As measured, Sn (I41/amd) has a = 5.831, c = 3.182 Å (β, white, tetragonal, 293 K) and a density of 7.3 g/cm³ (white tin, 293 K). According to DFT-PBEsol, β-Sn (I4_1/amd, #141) has a lattice constant a of 5.828 Å, a lattice constant c of 3.162 Å, a density of 7.340 g/cm³, a mean distance to the nearest neighbour of 3.019 Å, a shortest distance from Sn to its first shell of neighbours of 3.019 Å and a longest distance from Sn to its first shell of neighbours of 3.162 Å.
According to r2SCAN+rVV10, LiYTe2 (R-3m) has a mean electron mass of 0.39 m_e.
At the PET-MAD-S 1.6 (machine-learned potential) level, rutile MgF2 (P42/mnm) (-1% uniaxial strain along [001]) shows an energy relative to the unstrained cell of 0.617 meV/atom and a uniaxial stress, positive in tension of -1.801 GPa.
In experiments on CdTe (F-43m) at ambient pressure, the density is 5.86 g/cm³ (300 K). In experiments on CdTe (zinc blende, F-43m) at ambient pressure, a = 6.482 Å. According to DFT-r2SCAN, CdTe (external pressure of 3 GPa) has a lattice constant a of 6.421 Å, a density of 6.023 g/cm³, a mean distance to the nearest neighbour of 2.780 Å, a shortest distance from Te to its first shell of neighbours of 2.780 Å, a longest distance from Te to its first shell of neighbours of 2.780 Å and a change in volume of -6.154 %.
Experimentally, SiC (24-layer polytype, R3m) has a volume of 10.37 Å³/atom (diffraction). At the DFT-r2SCAN level, B1 SiC shows a volume of 8 Å³/atom.
According to PET-OMAD-S (machine-learned potential), L12 ZnPt3 (Pm-3m, #221) has a bulk modulus of 214 GPa.
According to DFT-PBE, SnSiO4 (Cmmm, #65) has a mean electron mass of 0.27 m_e.
Measurements on TiRu (Pm-3m) find a = 3.067 Å (B2). According to DFT-PBEsol, CsCl-type TiRu has a density of 8.749 g/cm³, a mean distance to the nearest neighbour of 2.638 Å, a lattice constant a of 3.046 Å and a mean distance from the Ti site to its 8 nearest neighbours of 2.638 Å.